Simulation summary

## TiMo2NbO8 (Immm)
CHGNet 0.3.0 (machine-learned potential) results
remark: doubtful: it relaxed to a cell whose proportions differ from the given one's by over 8%
bulk modulus: 152 GPa

## tetragonal Pb4SnTe5 (#139)
PET-OMAD-S (machine-learned potential) results
bulk modulus: 41 GPa

## monoclinic IrPt3Si4 (#6)
PET-MAD-S 1.6 (machine-learned potential) results
bulk modulus: 167 GPa

## trigonal ordered In0.5Ga0.5Sb (#156)
PBEsol results
bulk modulus: 45 GPa

## In4PAs2Sb (Cm)
PBEsol results
bulk modulus: 54 GPa

## tetragonal Ge2CO2 (#119)
MACE-MPA-0+D3(BJ) (machine-learned potential) results
bulk modulus: 99 GPa

## tetragonal YSi2TaO8 (#119)
LDA results
bulk modulus: 232 GPa

## hexagonal LuAl3C3 (#194)
PBEsol results
bulk modulus: 171 GPa

## trigonal Mg3Cd3SeTe5 (#156)
PET-MAD-S 1.6 (machine-learned potential) results
bulk modulus: 37 GPa

## β-Co
revPBE results
bulk modulus: 196 GPa
lab value: bulk modulus 182 GPa (300 K)

## MoRhIr2 (P3m1)
SevenNet-0 (machine-learned potential) results
bulk modulus: 289 GPa

## tetragonal AgCd2CCl (#123)
MACE-MPA-0 (machine-learned potential) results
bulk modulus: 67 GPa